Benchmark for ZrTe3O8 (Ia-3)

### Lattice constant a
| source | value | notes |
|---|---|---|
| BLYP | 11.86 Å | calculated |
| r2SCAN+rVV10 | 11.24 Å | calculated |
| PBE+D3 | 11.27 Å | calculated |
| B3LYP | 11.66 Å | calculated |
| HSE06 | 11.47 Å | calculated |
| HSE06+D3 | 11.16 Å | calculated |
| revPBE+D3 | 11.22 Å | calculated |
| PBE0 | 11.46 Å | calculated |
| revPBE | 11.87 Å | calculated |
| LDA | 11.01 Å | calculated |
| PBE | 11.62 Å | calculated |
| r²SCAN | 11.39 Å | calculated |
| HSEsol | 11.26 Å | calculated |
| PBEsol | 11.27 Å | calculated |
| expt. | 11.308 Å | 293 K, diffraction |

### Static dielectric constant
| source | value | notes |
|---|---|---|
| LDA | 69.7 | calculated |
| expt. | 68 | ceramic, microwave, about 4 GHz, 4% porosity |
| expt. | 67.5 | ceramic, at 4 GHz |

### Volume
| source | value | notes |
|---|---|---|
| revPBE+D3 | 14.7 Å³/atom | calculated |
| r2SCAN+D4 | 14.97 Å³/atom | calculated |
| PBE | 16.34 Å³/atom | calculated |
| HSEsol | 14.85 Å³/atom | calculated |
| B3LYP | 16.52 Å³/atom | calculated |
| PBEsol | 14.91 Å³/atom | calculated |
| r²SCAN | 15.4 Å³/atom | calculated |
| r2SCAN+rVV10 | 14.79 Å³/atom | calculated |
| BLYP | 17.37 Å³/atom | calculated |
| r2SCAN0 | 15.22 Å³/atom | calculated |
| LDA | 13.91 Å³/atom | calculated |
| PBE0 | 15.67 Å³/atom | calculated |
| HSE06+D3 | 14.49 Å³/atom | calculated |
| HSE06 | 15.72 Å³/atom | calculated |
| expt. | 15.06 Å³/atom | 293 K, diffraction |